Al1 Ga2 In1 O6 in R3, -1% strain applied along the [0001] axis | PBE | volume 10 Å³/atom
GaAlNP in P3m1 | SevenNet-l3i5 (machine-learned potential) | volume 16 Å³/atom
Ba2TiPbO6 in Amm2, +3% biaxial strain in the (001) plane | PBE | volume 16 Å³/atom
Pd1 Pt1 Si1 in F-43m, +3% strain applied along the [001] axis | r²SCAN | volume 15 Å³/atom
ScNbO4 in P-4m2 | MACE-MPA-0 (machine-learned potential) | volume 11 Å³/atom
B2 LuIr in Pm-3m, -0.5% biaxial strain in the (001) plane | PBEsol | volume 18 Å³/atom; vs experiment: unstrained LuIr (Pm-3m): volume = 18.50 Å³/atom (diffraction)
Cd3 Na2 Te4 in P-43m, at 0.5 GPa | PET-OMat-S (machine-learned potential) | volume 35 Å³/atom
CoAu2Cu in C2/m, at 3 GPa | PBEsol | volume 14 Å³/atom
O3 Sr1 Ti1 in Amm2 | SevenNet-0 (machine-learned potential) | volume 12 Å³/atom; vs experiment: O3 Sr1 Ti1 (Pm-3m): volume = 11.85 Å³/atom (diffraction)
Cd1 O6 Sn5 in P4mm | rev-vdW-DF2 | volume 18 Å³/atom
S2 Se2 Sn1 Zr1 in P3m1, -1% strain applied along the [1-100] axis | LDA | volume 23 Å³/atom
alpha-Sc | PBE | volume 25 Å³/atom; vs experiment: volume = 24.97 Å³/atom (diffraction)
Mg1 O3 Zn2 in C222 | rigid-ion Morse (force field) | volume 12 Å³/atom
Nb1 O5 Ta1 in Cmmm | PBEsol | volume 19 Å³/atom
hexagonal GeO2 | SevenNet-0 (machine-learned potential) | volume 14 Å³/atom; vs experiment: volume = 13.54 Å³/atom (298 K, diffraction)
Al1 As4 Ga6 N3 in R3m, (0001) plane strained biaxially by +2% | PBEsol | volume 18 Å³/atom